Computed values

Formula & Space group & System & experiment & Theory & Remark & Result \\
\hline
In$_{3}$Ir$_{2}$Co & P-3m1 & - & - & r²SCAN & - & density of states within about 0.2 eV of the Fermi energy 0.364 states/eV per atom; near-E$_{F}$ spin polarization 26.90 %; maximum local spin moment 1.585 μB \\
ordered Ga$_{2.5}$Al$_{0.5}$BN$_{4}$ & P3m1 & at 12 GPa & - & HSE & - & effective mass of electrons 0.37 mₑ \\
Ag2AuSb4 & C2/m & - & - & DFT-LDA & - & density of states within about 0.2 eV of the Fermi energy 0.474 states/eV per atom; Voigt–Reuss–Hill shear modulus 10.33 GPa; Young's modulus (Voigt–Reuss–Hill average) 29.83 GPa; polycrystalline Poisson's ratio ν (Hill average) 0.443; isotropic aggregate V$_{P}$ 3.371 km/s; transverse acoustic velocity v$_{T}$ in polycrystalline form 1.077 km/s \\
Sn$_{5}$MgTe$_{6}$ & C2/m & - & - & DFT-LDA & doubtful: it includes the strain energy of another functional's geometry & E$_{form}$ -0.34 eV atom⁻¹ \\
iron antimonate & I4$_{1}$md & +2.4% biaxial strain in the (001) plane, other dimensions held & - & PBEsol+DMFT & - & largest local d moment surviving at long times in the paramagnet 4.729 μB; largest unscreened (instantaneous) d-shell local moment 4.754 μB \\
In$_{2}$SSe$_{2}$ & Cc & - & - & GGA-PBEsol & - & E$_{form}$ -0.50 eV atom⁻¹ \\
2H-tungsten diselenide & - & +2.25% shear strain between [11-20] and [1-100] & WSe2 (2H (Bernal-stacked) bilayer, P63/mmc): hole mass 0.38 m_e (few layers, 2 layers, scanning SET compressibility) & TASK & - & direction-averaged hole mass m$_{h}$ (harmonic mean) 0.784 mₑ \\
CdPd$_{2}$Ba & Pmmn & on the lattice of BaPd2Ga & - & GGA-PBEsol & - & density of states within about 0.2 eV of the Fermi energy 0.379 states/eV per atom \\
Co3Ag3Cu & Cm & - & - & GGA-PBEsol & - & E$_{form}$ 0.34 eV atom⁻¹ \\
Ga$_{3}$PAsSb & P3m1 & P3m1 order with 25% unlike pairs & - & PET-MAD-S 1.6 (machine-learned potential) & - & bulk modulus K 61 GPa \\
Sn$_{2}$PbSrO$_{6}$ & I-42m & - & - & GGA-PBEsol & - & effective mass of electrons 0.43 mₑ \\
LaNa$_{2}$SbTe$_{3}$S & Pm & - & - & HSE & - & calculated bandgap 1.62 eV \\
Ni$_{4}$Ta$_{3}$ & I4/mmm & - & - & r²SCAN & - & density of states within about 0.2 eV of the Fermi energy 0.462 states/eV per atom \\
Ba3W2O9 & R-3m & at 3 GPa & - & HSE & - & calculated bandgap 4.21 eV \\
ZnSnSb2 & I-42d & +1.5% uniaxial strain along [100] & unstrained ZnSnSb2 (chalcopyrite, I-42d): band gap 0.4 eV (298 K) & HSE & - & calculated bandgap 0.43 eV \\
Sn3Zn2Te5 & R-3m & at 4 GPa & - & DFT-LDA & - & density of states within about 0.2 eV of the Fermi energy 0.178 states/eV per atom \\
C$_{3}$H$_{5}$NS$_{2}$ & P-1 & - & - & DFT-LDA & doubtful: it includes the strain energy of another functional's geometry & E$_{form}$ -0.18 eV atom⁻¹ \\
ordered Hg$_{0.4}$Zn$_{0.6}$Te & R3m & - & - & Stillinger-Weber (force field) & - & cell volume per atom 30.4 Å³/atom \\
AgTlBr2Cl2 & Cm & - & - & r2SCAN+D3(BJ) & - & effective mass of electrons 0.47 mₑ \\
Sn$_{2}$SeO$_{5}$ & P-42$_{1}$c & on the lattice of Sn2SO5 & - & HSE & - & calculated bandgap 3.95 eV \\
AuNaSr$_{2}$O$_{4}$ & P4/mmm & - & - & MS2 & - & calculated direct band gap 1.963 eV \\
CrNb$_{10}$ & C2/m & - & - & GGA-PBEsol & - & frequency of the lowest Γ-point optical mode (negative values denote imaginary frequencies) 114.6 cm-1 \\
Ni$_{3}$Co$_{4}$Ru & C2/m & - & - & r²SCAN & - & D$_{calc}$ 9.554 g/cm³; mean nearest-neighbour distance 2.480 Å; a-axis length 16.53 Å; b lattice parameter 2.500 Å; cell parameter along the c axis 4.329 Å; conventional unit-cell parameter β 94.50 ° \\
hexagonal lithium peroxide & - & -3% biaxial strain in the (10-10) plane & - & GGA-PBEsol & - & E$_{strained}$ − E$_{unstrained}$ 9.757 meV per atom; mean in-plane normal stress in the tension-positive convention -6.202 GPa \\
Ni$_{3}$VSe$_{4}$ & P-43m & - & - & SG4 & - & cell volume per atom 18.8 Å³/atom \\
FeCo9Pt2 & P3m1 & - & - & GGA-PBEsol & - & cell volume per atom 11.5 Å³/atom \\
ordered Rb$_{0.5}$K$_{0.5}$Cu$_{2}$Cl$_{2}$I & Pm & +4.5% biaxial strain in the (100) plane & - & optB88-vdW & doubtful & direction-averaged hole mass m$_{h}$ (harmonic mean) 4.808 mₑ \\
Ga$_{7}$Fe$_{5}$ & I4mm & on the lattice of Fe5Sn7 & - & GGA-PBEsol & - & density of states within about 0.4 eV of the Fermi energy 0.691 states/eV per atom; near-E$_{F}$ spin polarization -34.28 %; maximum local spin moment 2.253 μB \\
CoIr$_{3}$ & Imm2 & spins 120° spiral & - & HSE & - & calculated bandgap 0.00 eV \\
Cu2Sc2SiGeSe8 & C2 & - & - & r²SCAN & - & ⟨d⟩ from the Sc site to its 4 NNs 2.594 Å \\
Mg2NiGaO6 & R3 & +1% biaxial strain in the (0001) plane & - & HSE & - & magnetization M 0.10 μB per atom \\
CdZrO3 & R-3 & - & - & rMS-RPBEl & doubtful & direction-averaged hole mass m$_{h}$ (harmonic mean) 1.722 mₑ \\